Computed values

According to MACE-MPA-0 (machine-learned potential), lead scandium niobate [Pmm2] has a lowest zone-center optical phonon frequency (negative if imaginary) of -87.88 1/cm.
At the MACE-MPA-0 (machine-learned potential) level, CaCu₃Os₄O₁₂ (calcium copper osmium oxide) [Im3̄] shows a polycrystalline P-wave velocity of 5.627 km/s, a polycrystalline transverse sound velocity of 2.431 km/s and a Debye temperature derived from elastic moduli of 370.9 K.
At the optB88-vdW level, Ga2SeS [P-6m2] shows a harmonic average of the effective mass of holes over crystal directions of 0.280 mₑ.
According to GGA-PBEsol, YScTa₂O₈ (yttrium scandium tantalum oxide) [P2] ([010] axis strained uniaxially by +1.6%) has an E_strained − E_unstrained of 0.789 meV/atom and an axial stress under uniaxial loading (tensile positive) of 1.594 GPa.
At the GGA-PBEsol level, a free-standing 2D crystal of gallium(II) telluride (ε = +1.5% along the shortest lattice translation, zero transverse strain) shows a VBM depth below vacuum of 5.33 eV.
According to GGA-PBEsol, MnPd2Ni [Pmm2] has a theoretical density of 10.23 g cm⁻³, an average nearest-neighbor distance ⟨dNN⟩ of 2.573 Å, a unit cell dimension a of 2.724 Å, a b of 3.584 Å, a c-axis length of 5.426 Å and a mean distance between the manganese site and the 12 closest atoms of 2.642 Å.
At the HSE06@PBE level, B1 strontium selenide shows a theoretical smallest direct gap of 3.765 eV. Measurements on SrSe (Fm-3m) find a smallest direct gap of 4.47 eV (single crystal, optical spectra).
According to WC, paramelaconite (Cu₄O₃) ((001) plane strained biaxially by -1.5%) has a net magnetic moment μ of 0.00 μB per atom.
According to PBE+U, Cs6Cr2O7 [P21/c] has an enthalpy of formation of -1.88 eV per atom.
At the PET-OMAD-S (machine-learned potential) level, rhodium germanide [Pnma] ([100] axis strained uniaxially by +1.6%) shows an atomic volume of 14.8 Å³ per atom. In the lab, unstrained RhGe (Pnma) shows a volume of 15.01 Å³/atom (diffraction).
At the PBE+D3(BJ) level, V2WMoS8 [P-6m2] (-2% biaxial strain in the (0001) plane) shows a unit cell dimension a of 3.082 Å, a c-axis length of 23.83 Å, a theoretical density of 5.405 g cm⁻³, an average nearest-neighbor distance ⟨dNN⟩ of 2.357 Å, a shortest W–X distance (X in the first shell) of 2.393 Å and a distance from W to its farthest first-shell neighbor of 2.393 Å.
At the GGA-PBEsol level, Sr₂ZrTiO₆ (strontium zirconium titanium oxide) [I4/m] shows an atomic volume of 12.7 Å³ per atom.
At the GFN1-xTB (tight binding) level, intermetallic Pt₇Au [Fm3̄m] shows an atomic volume of 17.3 Å³ per atom.
At the GGA-PBE level, MgMn₄S₆ (magnesium manganese sulfide) [R3̄] shows a net magnetic moment μ of 0.04 μB per atom.
According to AM05, intermetallic MoNiCuAl [Pmmm] (+1% biaxial strain parallel to (001), zero out-of-plane strain) has a density of states N(E) averaged over approximately EF ± 0.2 eV of 1.072 states/eV per atom and an average electron speed at the Fermi level of 2.495 10⁵ m/s.
According to PET-MAD-S 1.6 (machine-learned potential), Li₂VNbO₆ (lithium vanadium niobium oxide) [R3] has a K0 of 103 GPa.
At the GGA-PBEsol level, intermetallic MnFe₃Ni₃Co [Pmm2] (under 6 GPa pressure) shows an atomic volume of 10.6 Å³ per atom.
At the GGA-PBEsol level, gallium bismuthide [F4̄3m] (using the GaSb cell parameters) shows an average nearest-neighbor distance ⟨dNN⟩ of 2.646 Å and a mean distance between the bismuth site and the 4 closest atoms of 2.646 Å.
According to GGA-PBE, Pt2 S7 Se1 Ti2 [Cm] has an enthalpy of formation of -0.77 eV per atom.
At the GGA-PBE level, As1 Ca2 H1 [P4/mmm] shows an atomic volume of 22.4 Å³ per atom.
At the GGA-PBEsol level, Al3RhN [Pm-3m] shows a density of states N(E) averaged over approximately EF ± 0.2 eV of 0.280 states/eV per atom.
At the GGA-PBEsol level, a sheet of InSbSe2Te shows a theoretical Eg of 0.58 eV.
At the LDA level, titanium(IV) sulfide [Pa3̄] (remark: doubtful: it includes the strain energy of another functional's geometry) shows a relative total energy (Fd3̄m phase taken as zero) of 271.2 meV/atom.
According to GGA-PBE, PbSnSe₂ (lead tin selenide) [R3̄m] has a lowest zone-center optical phonon frequency (negative if imaginary) of -38.98 1/cm.